We ran HSE06+D3 on gamma-SeO₂ and found that its average volume per atom is 14 Å^3/atom. Experimentally, SeO2 (P42/mbc) has a volume of 14.65 Å³/atom (173 K, diffraction). We ran DFT (r2SCAN) on the orthorhombic Ba₂UN₃ (111) surface (space group Cmme) and found that its specific surface energy is 0.5 J/m2. When orthorhombic Ba₃Ti₃O₈ (space group Cmcm) is calculated with DFT (r2SCAN), the calculated E_gap is 0.0 eV. We ran HSEsol on tetragonal ordered Mg₀.₅Cd₀.₅SnP₂ (space group I4̄) and found that its average volume per atom is 25 Å^3/atom. We ran DFT (r2SCAN) on GaGeO3 (space group P-31m) (remark: without LO-TO splitting) and found that its maximum zone-center phonon frequency (no LO-TO splitting) is 788 cm-1. We ran DFT (r2SCAN) on tetragonal NiRhSn₄ (space group P4/mmm) and found that its shear modulus is 38 GPa and its Young's modulus E is 102 GPa. We ran DFT (PBEsol) on tetragonal Ta₄W (space group I4/m) and found that its magnetic moment is 0.0 Bohr magnetons per atom. When rhombohedral Na₂TiTeO₆ (space group R3) is calculated with hybrid DFT (HSE06), the enthalpy of formation is -2.0 eV/atom.